First-principles data

With r2SCAN meta-GGA, we obtain for PdNiZn2 intermetallic [Pmmm] a V/N of 12.8 Å³ per atom.
With MACE-MPA-0 (machine-learned potential), we obtain for lithium copper antimonide (Li2CuSb) [F-43m] a V/N of 15.7 Å³ per atom.
Calculations on V2GaN [P63/mmc] with DFT (PBE) yield a V/N of 11.8 Å³ per atom.
Calculations on iron cobalt nickel boride (FeCoNi2B4) [Pmm2] (superlattice, 2/2 stacking) with SevenNet-l3i5 (machine-learned potential) yield a V/N of 8.1 Å³ per atom.
Calculations on SnSb [P6/mmm] (4 + 4 superlattice) with SevenNet-0 (machine-learned potential) yield a V/N of 28.9 Å³ per atom. In the lab, SnSb (Fm-3m) shows a volume of 28.79 Å³/atom (diffraction).
Calculations on Re6GaIr intermetallic [P4/nmm] (superlattice, 2/2 stacking) with PET-OMat-S (machine-learned potential) yield a V/N of 15.1 Å³ per atom.
Calculations on cubic perovskite CsCdF3 with DFT-LDA yield a V/N of 17.2 Å³ per atom.
With DFT (PBE), we obtain for cubic perovskite BaGeO3 [Pm-3m] a V/N of 12.9 Å³ per atom.
With DFT (PBEsol), we obtain for ordered Ba0.5Sr0.5O2 [Pmmn] (superlattice, 2/2 stacking) a V/N of 15.0 Å³ per atom.
With PET-OMat-S (machine-learned potential), we obtain for NiCuAl [P3m1] a V/N of 12.4 Å³ per atom.
Calculations on CoPdNi2Ge2Si2 [Pm] (superlattice, 1/1 stacking) with PET-OMat-S (machine-learned potential) yield a V/N of 13.5 Å³ per atom.
Calculations on ordered In0.5Ga0.5Sb [P3m1] (superlattice, 4/4 stacking) with PET-MAD-S 1.6 (machine-learned potential) yield a V/N of 31.9 Å³ per atom.
With DFT (PBEsol), we obtain for manganese antimonide (MnSb) [P63/mmc] a V/N of 18.8 Å³ per atom. In experiments on it, the volume is 21.42 Å³/atom (diffraction).
Calculations on Al3SbAs2 [P3m1] with PET-OMAD-S (machine-learned potential) yield a V/N of 24.9 Å³ per atom.
With PBE+D3(BJ), we obtain for WMoSeSTe2 [P3m1] (1 + 1 superlattice) a V/N of 21.1 Å³ per atom.
With SevenNet-0 (machine-learned potential), we obtain for SbNbCS [Imm2] (remark: doubtful: it relaxed to a cell whose proportions differ from the given one's by over 8%) a V/N of 18.9 Å³ per atom.
With DFT (PBE), we obtain for ordered SrSe0.5S0.5 [P4/nmm] (superlattice, 2/2 stacking) a V/N of 29.6 Å³ per atom.
Calculations on InAlGaN2Sb [Cm] (1 + 1 superlattice) with DFT (PBEsol) yield a V/N of 16.7 Å³ per atom.
With DFT (PBE), we obtain for hcp Ir [P63/mmc] a V/N of 14.5 Å³ per atom. As measured, Ir (Fm-3m) has a volume of 14.15 Å³/atom (diffraction).
Calculations on ordered In0.75Al0.25As0.5P0.5 [Pmm2] (superlattice, 2/2 stacking) with MACE-MPA-0+D3(BJ) (machine-learned potential) yield a V/N of 25.6 Å³ per atom.
Calculations on TiGaAl2Sb2As2 [Pmm2] (4 + 4 superlattice) with rVV10 yield a V/N of 27.5 Å³ per atom.
With PET-MAD-S 1.6 (machine-learned potential), we obtain for PdCuSnBi intermetallic [P3m1] a V/N of 20.7 Å³ per atom.
With DFT (PBEsol), we obtain for Mg3Zn3SSe5 [Cm] (1 + 1 superlattice) a V/N of 23.6 Å³ per atom.
Calculations on HfZr2MoC2N2 [Cm] (superlattice, 1/1 stacking) with DFT (PBEsol) yield a V/N of 12.1 Å³ per atom.